At the r2SCAN+U level, TaMo2O6 (space group P42nm) shows a gap slope with pressure of -5.1 meV/GPa, a computed gap slope with log volume of 1.20 eV, a computed least direct gap slope with log volume of 1.47 eV, a log moment slope with log volume of 0.27 and a hydrostatic bulk modulus of 237 GPa.
According to r2SCAN+rVV10, Lu(OH)2Cl (space group Pnma) has a gap slope with pressure of -5.7 meV/GPa, a computed gap slope with log volume of 0.35 eV, a computed least direct gap slope with log volume of 0.35 eV and a hydrostatic bulk modulus of 62.1 GPa.
According to r2SCAN+U, Ba2LaFe3O8 (space group #123) has a gap slope with pressure of -42.1 meV/GPa, a computed gap slope with log volume of 5.75 eV, a computed least direct gap slope with log volume of 4.85 eV, a log moment slope with log volume of 0.13 and a hydrostatic bulk modulus of 137 GPa.
At the r2SCAN+rVV10 level, C13H13N3OS (space group P21) shows a gap slope with pressure of -54.5 meV/GPa, a computed gap slope with log volume of 0.92 eV, a computed least direct gap slope with log volume of 0.97 eV and a hydrostatic bulk modulus of 16.9 GPa.
At the DFT (r2SCAN) level, pyrochlore terbium stannate (remark: 4f levels left out) shows a gap slope with pressure of 38.4 meV/GPa, a computed gap slope with log volume of -7.28 eV, a computed least direct gap slope with log volume of -7.28 eV and a hydrostatic bulk modulus of 189 GPa.
At the DFT (r2SCAN) level, Ta4Ir5Sb5 (space group I-4) shows a gap slope with pressure of 1.7 meV/GPa, a computed gap slope with log volume of -0.30 eV, a computed least direct gap slope with log volume of -0.01 eV and a hydrostatic bulk modulus of 174 GPa.
At the r2SCAN+rVV10 level, Ba4BiI5 (space group #71) shows a gap slope with pressure of -88.6 meV/GPa, a computed gap slope with log volume of 1.70 eV, a computed least direct gap slope with log volume of 1.70 eV and a hydrostatic bulk modulus of 19.2 GPa.
At the r2SCAN+rVV10 level, C16H22CdN4O8 (space group #2) shows a gap slope with pressure of 29.8 meV/GPa, a computed gap slope with log volume of -0.69 eV, a computed least direct gap slope with log volume of -1.13 eV and a hydrostatic bulk modulus of 23.1 GPa.
According to DFT (r2SCAN), CaMnSi (space group #129) has a gap slope with pressure of -33.0 meV/GPa, a computed gap slope with log volume of 1.92 eV, a computed least direct gap slope with log volume of 1.86 eV, a log moment slope with log volume of 0.39 and a hydrostatic bulk modulus of 58.1 GPa.
According to DFT (r2SCAN), SrBi6O4(PO4)4 (space group #2) has a gap slope with pressure of 57.9 meV/GPa, a computed gap slope with log volume of -3.88 eV and a hydrostatic bulk modulus of 67.1 GPa.
At the DFT (r2SCAN) level, RbCuZrS3 (space group #63) shows a gap slope with pressure of -6.3 meV/GPa, a computed gap slope with log volume of 0.25 eV, a computed least direct gap slope with log volume of 0.25 eV and a hydrostatic bulk modulus of 39.9 GPa.
At the DFT (r2SCAN) level, lithium trivanadate (space group #11) shows a gap slope with pressure of 13.5 meV/GPa, a computed gap slope with log volume of -0.75 eV, a computed least direct gap slope with log volume of -0.25 eV and a hydrostatic bulk modulus of 55.6 GPa.
According to DFT (r2SCAN), SrZnAsF (space group #129) has a gap slope with pressure of 6.9 meV/GPa, a computed gap slope with log volume of -0.41 eV, a computed least direct gap slope with log volume of -0.41 eV and a hydrostatic bulk modulus of 59.5 GPa.
According to DFT (r2SCAN), Ti3Pd4Sb4 (space group #121) has a gap slope with pressure of 4.5 meV/GPa, a computed gap slope with log volume of -0.53 eV, a computed least direct gap slope with log volume of -0.93 eV and a hydrostatic bulk modulus of 117 GPa.
At the r2SCAN+rVV10 level, C14H9CuNO5 (space group #4) shows a gap slope with pressure of 17.6 meV/GPa, a computed gap slope with log volume of -0.32 eV and a hydrostatic bulk modulus of 18.3 GPa.
According to r2SCAN+U, SrMn2V2O8 (space group I41cd) has a gap slope with pressure of -50.3 meV/GPa, a computed gap slope with log volume of 4.12 eV, a computed least direct gap slope with log volume of 4.02 eV, a log moment slope with log volume of 0.12 and a hydrostatic bulk modulus of 81.9 GPa.
According to r2SCAN+U, RbFeCl3·2H2O (space group Pcca) has a gap slope with pressure of 3.6 meV/GPa, a computed gap slope with log volume of -0.07 eV, a computed least direct gap slope with log volume of -0.07 eV, a log moment slope with log volume of 0.00 and a hydrostatic bulk modulus of 20.1 GPa.
At the DFT (r2SCAN) level, Cu2MgSiSe2S2 (space group #5) shows a gap slope with pressure of 70.8 meV/GPa, a computed gap slope with log volume of -5.19 eV, a computed least direct gap slope with log volume of -5.19 eV and a hydrostatic bulk modulus of 73.4 GPa.
At the DFT (r2SCAN) level, SrIrO4 (space group #15) shows a gap slope with pressure of -14.1 meV/GPa, a computed gap slope with log volume of 0.96 eV, a computed least direct gap slope with log volume of 0.96 eV, a log moment slope with log volume of 0.26 and a hydrostatic bulk modulus of 68.0 GPa.
At the r2SCAN+rVV10 level, cubic potassium bismuthide shows a gap slope with pressure of 244 meV/GPa, a computed gap slope with log volume of -3.48 eV, a computed least direct gap slope with log volume of -3.48 eV and a hydrostatic bulk modulus of 14.3 GPa.
At the r2SCAN+rVV10 level, CsHo2Ag3Te5 (space group #63) (remark: 4f levels left out) shows a gap slope with pressure of -75.3 meV/GPa, a computed gap slope with log volume of 2.95 eV, a computed least direct gap slope with log volume of 2.31 eV and a hydrostatic bulk modulus of 39.1 GPa.
At the r2SCAN+rVV10 level, C6H15NO8 (space group #4) shows a gap slope with pressure of -11.9 meV/GPa, a computed gap slope with log volume of 0.26 eV, a computed least direct gap slope with log volume of 0.88 eV and a hydrostatic bulk modulus of 21.6 GPa.
According to r2SCAN+U, α-cobalt(II) orthosilicate has a gap slope with pressure of -22.2 meV/GPa, a computed gap slope with log volume of 3.24 eV, a computed least direct gap slope with log volume of 3.30 eV, a log moment slope with log volume of 0.06 and a hydrostatic bulk modulus of 146 GPa. Experimentally, it has a bulk modulus of 148.2 GPa (olivine, single crystal, 298 K, adiabatic, Hill average of single-crystal constants, resonance).
At the DFT (r2SCAN) level, K2LiIrF6 (space group #225) shows a gap slope with pressure of 25.8 meV/GPa, a computed gap slope with log volume of -1.46 eV, a computed least direct gap slope with log volume of -1.46 eV and a hydrostatic bulk modulus of 56.5 GPa.
At the DFT (r2SCAN) level, strontium metaniobate (space group #55) shows a gap slope with pressure of 12.6 meV/GPa, a computed gap slope with log volume of -1.45 eV, a computed least direct gap slope with log volume of 0.91 eV and a hydrostatic bulk modulus of 115 GPa.
According to r2SCAN+U, chromium tantalate (space group #12) has a gap slope with pressure of 10.2 meV/GPa, a computed gap slope with log volume of -1.92 eV, a computed least direct gap slope with log volume of -1.93 eV, a log moment slope with log volume of 0.20 and a hydrostatic bulk modulus of 189 GPa. Experiment gives CrTaO4 (alloy, P42/mnm) a bulk modulus of 181 GPa.
At the r2SCAN+rVV10 level, YAlTe2 (space group #6) shows a gap slope with pressure of -49.2 meV/GPa, a computed gap slope with log volume of 2.74 eV, a computed least direct gap slope with log volume of 2.65 eV and a hydrostatic bulk modulus of 55.7 GPa.
At the DFT (r2SCAN) level, CuAuAl2O4 (space group #187) shows a gap slope with pressure of 6.3 meV/GPa, a computed gap slope with log volume of -1.18 eV, a computed least direct gap slope with log volume of 3.63 eV and a hydrostatic bulk modulus of 187 GPa.
At the DFT (r2SCAN) level, CaTaAsO6 (space group #163) shows a gap slope with pressure of 16.4 meV/GPa, a computed gap slope with log volume of -1.73 eV, a computed least direct gap slope with log volume of -1.52 eV and a hydrostatic bulk modulus of 105 GPa.
According to r2SCAN+rVV10, rutile-type CaBr2 (space group P42/mnm) has a gap slope with pressure of -13.5 meV/GPa, a computed gap slope with log volume of 0.42 eV, a computed least direct gap slope with log volume of 0.42 eV and a hydrostatic bulk modulus of 30.9 GPa.
At the r2SCAN+U level, MnSnWO6 (space group P-31c) shows a gap slope with pressure of -53.8 meV/GPa, a computed gap slope with log volume of 6.13 eV, a computed least direct gap slope with log volume of 6.76 eV, a log moment slope with log volume of 0.11 and a hydrostatic bulk modulus of 114 GPa.
At the r2SCAN+U level, Bi4Al7CrO18 (space group P2) shows a gap slope with pressure of -41.1 meV/GPa, a computed gap slope with log volume of 4.88 eV, a computed least direct gap slope with log volume of 4.84 eV, a log moment slope with log volume of 0.08 and a hydrostatic bulk modulus of 119 GPa.